Calculated properties

We ran MACE-MPA-0 (machine-learned potential) on SrSc2TiO6 in R3 and found that its lowest Γ-point phonon frequency excluding acoustic modes (imaginary reported as negative) is 97.08 1/cm.
In experiments on PbZr0.5Ti0.5O3 (alloy, P4mm), the refractive index is 2.54 (film, ellipsometry at 633 nm). In experiments on PbZr0.5Ti0.5O3 (perovskite, P4mm), the electronic permittivity is 5.64 (film, spectroscopic ellipsometry). We ran PBE on ordered PbZr₀.₅Ti₀.₅O₃ in P4mm and found that its lowest Γ-point phonon frequency excluding acoustic modes (imaginary reported as negative) is 46.30 1/cm, its one-third of the trace of the high-frequency dielectric tensor is 6.171, its mean long-wavelength refractive index is 2.484 and its signed birefringence (n_ε − n_ω) is -0.085.